MgGa2Te4 in R-3m by r²SCAN+rVV10 => computed minimum direct energy gap 0.25 eV
Ca2YF7 in C2, site: Ca1 by an estimate of Ce³⁺'s light (PBEsol ΔSCF and a learned potential's force constants) => estimated Stokes shift for trivalent cerium 0.17 eV, est. emission FWHM per band (Ce³⁺ doublet, 300 K) 167 meV
CaLaPtGe in Amm2, (001) surface by DFT-r2SCAN => surface energy 0.72 J/m2
Y4Ti3WSi4 in P-42m by DFT-r2SCAN => atomic volume 20.2 Å³ per atom
SrCu5 in Cmcm by DFT-r2SCAN => magnetic moment 0.00 μB/atom
CsCaAl6Ge2 in P4/mmm by DFT-PBE => atomic volume 24.5 Å³ per atom
TlSn2O2Br in Cmcm by HSE06+D3 => computed minimum direct energy gap 2.70 eV, ρ 6.08 g cm⁻³, E_hull (compound itself excluded from the hull) 141 meV atom⁻¹
α-titanium nitride bromide in Pmmn by r²SCAN+D4 => ΔHf -1.65 eV per atom
K2VO2(PO4) in Cc by DFT-r2SCAN => computed minimum direct energy gap 3.58 eV
Si: the Si(001) surface with 1 C, 2 O and 3 H added, structure f7376b by DFT-r2SCAN => net change in energy since the start -0.36 eV
Cs3YBi2 in Ibam by DFT-HSE06 => computed bandgap energy 0.96 eV
TiGe3O8 in P-4m2 by r²SCAN+rVV10 => magnetic moment 0.00 μB/atom
ReAlSi in I4mm, interstitial H (H_{i}) by DFT-r2SCAN => E_bind (single H interstitial) -1.65 eV, relaxation volume Ω_rel of an interstitial hydrogen atom 3.4 Å³, total magnetic moment of the cell with one extra H atom relative to the pristine cell 0.00 μ_B
Mg2PdAg in P4/mmm by r²SCAN+rVV10 => magnetic moment 0.00 μB/atom
Chevrel-phase CuMo3S4 in P-1 by DFT-r2SCAN => atomic volume 17.1 Å³ per atom
LaSmThAl6 in P-6m2 by DFT-r2SCAN => atomic volume 24.0 Å³ per atom
GdCu5 in P6/mmm by DFT-r2SCAN => ρ 8.95 g cm⁻³, E_hull (compound itself excluded from the hull) -20 meV atom⁻¹, cohesive energy of the solid 4.08 eV per atom, electronic DOS g(EF) 0.57 per eV per atom
D022 NbPd3 by DFT-PBE => ΔHf -0.44 eV per atom
Sc2ZrAl(100) in I4/mmm by DFT-PBE => work function 3.36 eV
rock-salt calcium monotelluride in Fm-3m by the study of doping limits (r²SCAN+rVV10, against HSE06's band edges) => p-type doping limit above the VBM -0.90 eV, n-type doping limit below the conduction band minimum -1.18 eV
Pt-covered Ru(0001) strained by −2% at a temperature of 25 °C and a pressure of 1 Pa by RPBE => lowest second-layer exchange energy 1.01 eV, O + H activation energy Ea 0.70 eV, energy barrier for the OH + H reaction 0.29 eV
NaGaP2S6(0001) in P312 by band alignment in G0W0 (on r²SCAN's bands) => G₀W₀ ionisation potential (IP) 7.54 eV, electron affinity χ of the lowest-energy surface from G_0W_0 4.73 eV
BaCuBi in P63/mmc by DFT-r2SCAN => ΔHf -0.68 eV per atom
LiCuO2 in C2/m by r²SCAN+rVV10 => magnetic moment 0.00 μB/atom
silicon under +0.6% strain with boron impurities at a concentration of 1×10¹⁶/cm³ by VASP (PBEsol) (remark: the next with an even envelope) => separation from the next energy level 24.9 meV
Rh4As2P3Te3 in P1 by DFT-r2SCAN => ρ 7.81 g cm⁻³, cohesive energy of the solid 4.25 eV per atom, electronic DOS g(EF) 0.378 per eV per atom
Dy3Y2Pd2Pb in I4cm by DFT-r2SCAN (remark: 4f moments left out) => magnetic moment 0.00 μB/atom
Cl|Si2Ge4|H with 3.6×10¹² electrons per cm² by DFT-r2SCAN => VG -0.0215 V, capacitance-equivalent thickness t_CET 1.72 nm
Sr2(CN2)Cl2 in C2/m by DFT-r2SCAN => atomic volume 21.2 Å³ per atom [observed: volume = 20.98 Å³/atom (diffraction)]
Na3SbS4 in R3c by DFT-r2SCAN => atomic volume 23.2 Å³ per atom [observed: Na3SbS4 (P-421c): volume = 23.39 Å³/atom (diffraction)]
CsReRuP2 in I-4m2 by DFT-PBE => magnetic moment 0.00 μB/atom
SmErRh2Ga4 in Amm2 by DFT-r2SCAN (remark: 4f moments left out) => magnetic moment 0.00 μB/atom